Simulation summary

CuScF6 [Cm]
functional: r2SCAN+U
modulus of rigidity: 35 GPa
Young's modulus: 87 GPa

ZrMoBC [Cmcm]
functional: r2SCAN meta-GGA
modulus of rigidity: 183 GPa
Young's modulus: 446 GPa

InSb [Pnnm]
functional: r2SCAN+rVV10
modulus of rigidity: 21 GPa
Young's modulus: 53 GPa
measured: InSb (F-43m): shear modulus 22.1 GPa (isotropic average of measured elastic constants); InSb (zincblende, F-43m): Young's modulus 61.9 GPa (isotropic polycrystal average)

Ti7Mn8Al [Pm-3m]
functional: r2SCAN meta-GGA
modulus of rigidity: 65 GPa
Young's modulus: 153 GPa

TiNb3Be2B6 [P6/mmm]
functional: r2SCAN meta-GGA
modulus of rigidity: 242 GPa
Young's modulus: 552 GPa

CaMgV2O4 [R-3m]
functional: r2SCAN+U
modulus of rigidity: 101 GPa
Young's modulus: 250 GPa

Mg2BeSi3N6 [Pna21]
functional: r2SCAN meta-GGA
modulus of rigidity: 127 GPa
Young's modulus: 314 GPa

CuSiO3 [Pbcm]
functional: r2SCAN+U
modulus of rigidity: 52 GPa
Young's modulus: 115 GPa